First-principles data

In experiments on Li3As (P63/mmc), the volume is 16.27 Å³/atom (diffraction).
Task: estimate the PBEsol result for Li3As (lithium arsenide) (Fm-3m).
Answer: average volume per atom 14.3 A^3/atom

Task: estimate the PBE+D3(BJ) result for Bi3SbSTe5 (P1) ([010], [100] shear strain component = +1.5%) (remark: doubtful: it relaxed to a cell whose proportions differ from the given one's by over 8%).
Answer: E_strained − E_unstrained 0.633 meV atom⁻¹ and shear stress 0.419 GPa